ordered Hg0.25Cd0.75Te (I-42m) was studied in PET-OMAD-S (machine-learned potential), where its lattice thermal conductivity (κ_xx + κ_yy + κ_zz)/3 at 300 K equals 1.891 W/(m·K), its lattice thermal conductivity κ_⊥ (normal to c) at 300 K equals 1.913 W/(m·K), its κ_L,c(300 K) equals 1.848 W/(m·K) and its direction-averaged lattice contribution to the thermal conductivity at 300 K with every element isotopically pure equals 1.901 W/(m·K).
Within PET-OMAD-S (machine-learned potential), polar orthorhombic HfO2 (Pca2_1) is found to have a lattice thermal conductivity (κ_xx + κ_yy + κ_zz)/3 at 300 K of 10.21 W/(m·K) and a direction-averaged lattice contribution to the thermal conductivity at 300 K with every element isotopically pure of 10.24 W/(m·K). In the lab, HfO2 (monoclinic, P21/c) shows a thermal conductivity of 1.14 W/(m K).
Within PET-OMat-S (machine-learned potential), NaCl-type SrS is found to have a lattice thermal conductivity (κ_xx + κ_yy + κ_zz)/3 at 300 K of 10.88 W/(m·K) and a direction-averaged lattice contribution to the thermal conductivity at 300 K with every element isotopically pure of 10.95 W/(m·K).
MgS (P4_2/mnm) was studied in PET-OMat-S (machine-learned potential), where its lattice thermal conductivity (κ_xx + κ_yy + κ_zz)/3 at 300 K equals 16.73 W/(m·K), its lattice thermal conductivity κ_⊥ (normal to c) at 300 K equals 15.10 W/(m·K), its κ_L,c(300 K) equals 20.00 W/(m·K) and its direction-averaged lattice contribution to the thermal conductivity at 300 K with every element isotopically pure equals 17.24 W/(m·K).
Within PET-OMAD-S (machine-learned potential), Sc2InAl2N5 (R-3m) (at 4 GPa) is found to have a lattice thermal conductivity (κ_xx + κ_yy + κ_zz)/3 at 300 K of 13.37 W/(m·K), a lattice thermal conductivity κ_⊥ (normal to c) at 300 K of 15.13 W/(m·K), a κ_L,c(300 K) of 9.847 W/(m·K) and a direction-averaged lattice contribution to the thermal conductivity at 300 K with every element isotopically pure of 13.38 W/(m·K).
Ga2AlSb3 (P6_3mc) was studied in PET-OMat-S (machine-learned potential), where its lattice thermal conductivity (κ_xx + κ_yy + κ_zz)/3 at 300 K equals 19.57 W/(m·K), its lattice thermal conductivity κ_⊥ (normal to c) at 300 K equals 20.50 W/(m·K), its κ_L,c(300 K) equals 17.71 W/(m·K) and its direction-averaged lattice contribution to the thermal conductivity at 300 K with every element isotopically pure equals 19.87 W/(m·K).
Within PBEsol, Mg2ZnO3 (Cmc2_1) is found to have a lattice thermal conductivity (κ_xx + κ_yy + κ_zz)/3 at 300 K of 26.67 W/(m·K) and a direction-averaged lattice contribution to the thermal conductivity at 300 K with every element isotopically pure of 28.28 W/(m·K).
ordered Si0.5Sn0.5 (Pmm2) was studied in PET-MAD-S 1.6 (machine-learned potential), where its lattice thermal conductivity (κ_xx + κ_yy + κ_zz)/3 at 300 K equals 28.11 W/(m·K) and its direction-averaged lattice contribution to the thermal conductivity at 300 K with every element isotopically pure equals 30.86 W/(m·K).
CsNaCdS2 (P3m1) was studied in r²SCAN, where its lattice thermal conductivity (κ_xx + κ_yy + κ_zz)/3 at 300 K equals 1.661 W/(m·K), its lattice thermal conductivity κ_⊥ (normal to c) at 300 K equals 1.689 W/(m·K), its κ_L,c(300 K) equals 1.607 W/(m·K) and its direction-averaged lattice contribution to the thermal conductivity at 300 K with every element isotopically pure equals 1.665 W/(m·K).
Within r²SCAN, KNaBaSn (F-43m) is found to have a lattice thermal conductivity (κ_xx + κ_yy + κ_zz)/3 at 300 K of 0.837 W/(m·K) and a direction-averaged lattice contribution to the thermal conductivity at 300 K with every element isotopically pure of 0.840 W/(m·K).
Within r²SCAN, hexagonal La2O3 is found to have a lattice thermal conductivity (κ_xx + κ_yy + κ_zz)/3 at 300 K of 4.070 W/(m·K), a lattice thermal conductivity κ_⊥ (normal to c) at 300 K of 4.145 W/(m·K), a κ_L,c(300 K) of 3.921 W/(m·K) and a direction-averaged lattice contribution to the thermal conductivity at 300 K with every element isotopically pure of 4.071 W/(m·K).
Within PBEsol, zinc-blende BP is found to have a lattice thermal conductivity (κ_xx + κ_yy + κ_zz)/3 at 300 K of 493.3 W/(m·K) and a direction-averaged lattice contribution to the thermal conductivity at 300 K with every element isotopically pure of 550.8 W/(m·K). When BP (F-43m) is measured, the thermal conductivity is 490 W/(m K) (295 K, time-domain thermoreflectance).
ordered Sn0.75Ge0.25O2 (P-4m2) was studied in PET-OMAD-S (machine-learned potential), where its lattice thermal conductivity (κ_xx + κ_yy + κ_zz)/3 at 300 K equals 7.302 W/(m·K), its lattice thermal conductivity κ_⊥ (normal to c) at 300 K equals 8.664 W/(m·K), its κ_L,c(300 K) equals 4.578 W/(m·K) and its direction-averaged lattice contribution to the thermal conductivity at 300 K with every element isotopically pure equals 7.379 W/(m·K).
famatinite (Cu3SbS4) was studied in PET-OMAD-S (machine-learned potential), where its lattice thermal conductivity (κ_xx + κ_yy + κ_zz)/3 at 300 K equals 6.066 W/(m·K), its lattice thermal conductivity κ_⊥ (normal to c) at 300 K equals 6.309 W/(m·K), its κ_L,c(300 K) equals 5.582 W/(m·K) and its direction-averaged lattice contribution to the thermal conductivity at 300 K with every element isotopically pure equals 6.113 W/(m·K). When it is measured, the thermal conductivity is 3.4 W/(m K) (polycrystal, 98% dense, 300 K, laser flash) and the thermal conductivity is 2.7 W/(m K) (300 K).
Within r²SCAN, CaMgSF2 (P4mm) (remark: doubtful: two programs disagree under PBEsol) is found to have a lattice thermal conductivity (κ_xx + κ_yy + κ_zz)/3 at 300 K of 8.255 W/(m·K), a κ_L,c(300 K) of 6.198 W/(m·K) and a direction-averaged lattice contribution to the thermal conductivity at 300 K with every element isotopically pure of 8.327 W/(m·K).
Within PET-OMat-S (machine-learned potential), wurtzite-derived Mg2PN3 (-2% biaxial strain in the (100) plane) is found to have a lattice thermal conductivity (κ_xx + κ_yy + κ_zz)/3 at 300 K of 23.52 W/(m·K) and a direction-averaged lattice contribution to the thermal conductivity at 300 K with every element isotopically pure of 24.11 W/(m·K).